Formula  Space group  Case  Theory  Remark  Result  experimental value
tetragonal Li<sub>2</sub>B<sub>4</sub>O<sub>7</sub>  I4<sub>1</sub>cd  -  optB88-vdW  -  orientation-averaged shear modulus G 44.6 GPa; E<sub>iso</sub> 99.0 GPa; isotropic Poisson ratio ν 0.109; elastic constant C<sub>11</sub> 132 GPa; elastic constant C<sub>12</sub> -3.1 GPa; elastic constant C<sub>13</sub> 25.6 GPa  C11 = 126.7 GPa (single crystal), C12 = 1.1 GPa, C13 = 30 GPa (single crystal)
hexagonal Ta<sub>4</sub>AlC<sub>3</sub>  P6<sub>3</sub>/mmc  -  HSE06+D3  -  orientation-averaged shear modulus G 179 GPa; E<sub>iso</sub> 443 GPa; isotropic Poisson ratio ν 0.235; elastic constant C<sub>11</sub> 537 GPa; elastic constant C<sub>12</sub> 156 GPa; elastic constant C<sub>13</sub> 155 GPa  shear modulus = 132 GPa (β, 413 MAX phase), Young's modulus = 324 GPa (β, 413 MAX phase), Poisson's ratio = 0.23 (β)
ZrI3  Pmmn  -  LDA  -  volume per atom 35 Å^3/atom  ZrI3 (P63/mcm): volume = 37.78 Å³/atom (diffraction)
chalcopyrite CuGaSe<sub>2</sub>  -  -  SCAN  -  bulk modulus K 69 GPa  bulk modulus = 71 GPa (chalcopyrite)
δ-HfN  -  -  revPBE+D3  -  orientation-averaged shear modulus G 164 GPa; E<sub>iso</sub> 411 GPa; isotropic Poisson ratio ν 0.254; elastic constant C<sub>11</sub> 630 GPa; elastic constant C<sub>12</sub> 103 GPa; elastic constant C<sub>13</sub> 103 GPa  shear modulus = 141 GPa (isotropic average), Young's modulus = 464 GPa (NaCl type), Poisson's ratio = 0.25 (cubic), C11 = 679 GPa (rock salt), C12 = 119 GPa (rock salt)
triclinic TlInP<sub>2</sub>Se<sub>6</sub>  P-1  on the r2SCAN+rVV10 structure  r2SCANh  -  computed VBM–CBM gap 2.3 eV  -
hexagonal Hg<sub>3</sub>AsS<sub>4</sub>Br  P6<sub>3</sub>mc  -  BEEF-vdW  -  ΔE<sub>f</sub> -0.1 eV per atom  -
chalcopyrite CdGeP2  I-42d  on the r2SCAN structure  LC-ωPBE  -  computed VBM–CBM gap 6.3 eV  band gap = 1.72 eV (chalcopyrite, 298 K, direct)
Pt2Si  I4/mmm  -  PET-OMat (a learned potential that was trained on PBE), at its own relaxed structure and not DFT's  -  volume per atom 16 Å^3/atom  volume = 15.49 Å³/atom (diffraction)
La2MgTiO6  P21/c  -  BLYP  of the electrons alone, at long wavelengths  refractive index 2.25; optical birefringence 0.0341  -
Cs2AgInCl6 double perovskite  Fm-3m  -  HSE06  -  ΔE<sub>f</sub> -1.5 eV per atom  -
cubic NaH  Fm-3m  -  LAK  -  ΔE<sub>f</sub> -0.3 eV per atom  formation enthalpy = -56.27 kJ/mol (powder, 298.15 K, National Bureau of Standards evaluation of thermochemical measurements)